DFT results

MoVAs2 in Pmc21, orthorhombic by r2SCAN meta-GGA => rigidity modulus 93 GPa, modulus of elasticity in tension 225 GPa
Cr2AgSe4 in Fd-3m, cubic by r2SCAN meta-GGA => rigidity modulus 16 GPa, modulus of elasticity in tension 45 GPa
Al3FeSc4 in P4/mmm, tetragonal by r2SCAN meta-GGA => rigidity modulus 37 GPa, modulus of elasticity in tension 97 GPa
Mo2W5Ta5 in C2/m, monoclinic by r2SCAN meta-GGA => rigidity modulus 101 GPa, modulus of elasticity in tension 269 GPa
GeS2 (germanium disulfide) in P42/nmc, tetragonal by r2SCAN+D4 => rigidity modulus 19 GPa, modulus of elasticity in tension 47 GPa; vs experimental value: GeS2 (amorphous): shear modulus 6.06 GPa (glass, listed for glass transition range), Young's modulus 20 GPa
PtZnNa2O4 in P2/c, monoclinic by r2SCAN meta-GGA => rigidity modulus 65 GPa, modulus of elasticity in tension 165 GPa
Fe2(SO4)3 in P21/c by r2SCAN+U => rigidity modulus 42 GPa, modulus of elasticity in tension 102 GPa
Ga5Pd3Er2 in Cmc21, orthorhombic by r2SCAN meta-GGA => rigidity modulus 34 GPa, modulus of elasticity in tension 93 GPa
Cr2Ta2C3 in R-3m, rhombohedral by GGA-PBEsol => rigidity modulus 111 GPa, modulus of elasticity in tension 295 GPa
Cr3N2 in R-3c, rhombohedral by r2SCAN meta-GGA => rigidity modulus 116 GPa, modulus of elasticity in tension 288 GPa
V3N2 in R-3c, rhombohedral by r2SCAN meta-GGA => rigidity modulus 137 GPa, modulus of elasticity in tension 357 GPa
Bi4Na2O7 in P-1, triclinic by r2SCAN+rVV10 => rigidity modulus 11 GPa, modulus of elasticity in tension 29 GPa
ZrAg2Te3 in C2/m, monoclinic by r2SCAN meta-GGA => rigidity modulus 17 GPa, modulus of elasticity in tension 44 GPa
Y4BTe3 in Cmmm, orthorhombic by r2SCAN meta-GGA => rigidity modulus 41 GPa, modulus of elasticity in tension 103 GPa
SnLa2O5 in C2/c, monoclinic by r2SCAN+rVV10 => rigidity modulus 33 GPa, modulus of elasticity in tension 85 GPa
In5ZnO8 in F-43m, cubic by r2SCAN meta-GGA => rigidity modulus 51 GPa, modulus of elasticity in tension 138 GPa
Bi2Ba5O2 in Cc, monoclinic by r2SCAN+rVV10 => rigidity modulus 14 GPa, modulus of elasticity in tension 37 GPa
C6O3N6 in P21 by r2SCAN+rVV10 => rigidity modulus 4 GPa, modulus of elasticity in tension 10 GPa
SrTe3O8 in P42/m by r2SCAN meta-GGA => rigidity modulus 30 GPa, modulus of elasticity in tension 81 GPa
ceria (CeO2) by r2SCAN+U => rigidity modulus 78 GPa, modulus of elasticity in tension 206 GPa; vs experimental value: shear modulus 82.7 GPa (cubic fluorite, ceramic, ultrasonic shear sound speed and XRD density), Young's modulus 249 GPa (fluorite, polycrystal, 298 K)
BiNaO2 in C2/c, monoclinic by r2SCAN meta-GGA => rigidity modulus 25 GPa, modulus of elasticity in tension 63 GPa
Ag2PbO2 in C2/c by r2SCAN meta-GGA => rigidity modulus 16 GPa, modulus of elasticity in tension 43 GPa
chalcopyrite zinc germanium phosphide in I-42d, tetragonal by r2SCAN meta-GGA => rigidity modulus 55 GPa, modulus of elasticity in tension 136 GPa
SnSi3 in P-4m2 by r2SCAN+rVV10 => rigidity modulus 52 GPa, modulus of elasticity in tension 128 GPa